First-principles data

trigonal CsAlAsH (P3m1), (0001)-plane biaxial strain: +0.8% / r²SCAN / mean atomic volume 25.0 Å³/atom
tetragonal VMnPd$_{6}$ (P4/mmm), under 10 GPa / OFR2 / mean atomic volume 13.6 Å³/atom
C6H3I3 (P212121), at 3 GPa / PET-MAD-S 1.6+D3(BJ) (machine-learned potential) / mean atomic volume 15.5 Å³/atom [lab value: C6H3I3 (P212121) at ambient pressure: volume 18.62 Å³/atom (161 K, diffraction)]
hexagonal Ti$_{3}$Ni$_{2}$In$_{3}$ (P$\bar{6}$2m) / SevenNet-0 (machine-learned potential) / mean atomic volume 17.1 Å³/atom